Computed values

1. La4Pt2Au5 [#10]: r2SCAN per-atom electron population of the occupied La(5d) states 2.1, DOS-weighted average of E − EF over occupied La 5d states -3.02 eV, per-atom electron population of the occupied La(4f) states 0.2, DOS-weighted average of E − EF over occupied La 4f states -2.72 eV, per-atom electron population of the occupied Pt(5d) states 9.0, DOS-weighted average of E − EF over occupied Pt 5d states -3.43 eV
2. Ti2PtP2 [#194]: r2SCAN elastic modulus c11 260 GPa, elastic modulus c12 229 GPa, elastic modulus c13 97.4 GPa, elastic modulus c33 175 GPa, elastic modulus c44 61.1 GPa
3. Rb2CeSb2O6 [#12]: r²SCAN+rVV10 splitting of the top two valence bands 0.20 eV
4. CaSn3S4 [#65]: r2SCAN nearest-neighbour Ca–S distance 2.86 angstrom, nearest-neighbour Sn–S distance 2.90 angstrom
5. BaAu2S2 [#141]: HSE06 computed direct band gap 2.49 eV, bandgap calculated with spin–orbit coupling (SOC) 2.35 eV, computed minimum vertical band gap in the presence of SOC 2.42 eV; vs lab value: band gap 2.49 eV, optical gap 2.49 eV (at an unstated temperature)
6. BaPbOS [#29]: r²SCAN+rVV10 nearest-neighbour Pb–O distance 2.13 angstrom, nearest-neighbour Ba–O distance 2.55 angstrom, nearest-neighbour Pb–S distance 2.69 angstrom
7. Pt3Rh2Se10 [P-3m1]: r²SCAN+rVV10 Drude plasma energy ħΩ_p 1.99 eV, r.m.s. Fermi speed 3.22 ×10⁵ m/s, product of electrical resistivity ρ and carrier mean free path λ 44.8 ×10⁻¹⁶ Ω m², minimum plasma frequency 0.96 eV, maximum plasma frequency 2.34 eV, ρλ product along the best axis 31.9 ×10⁻¹⁶ Ω m²
8. Ti2NbV2B6 [#65]: r2SCAN absorptive part of the interband relative permittivity at 3 eV 18, absorptive part of the interband relative permittivity at 5 eV 9.8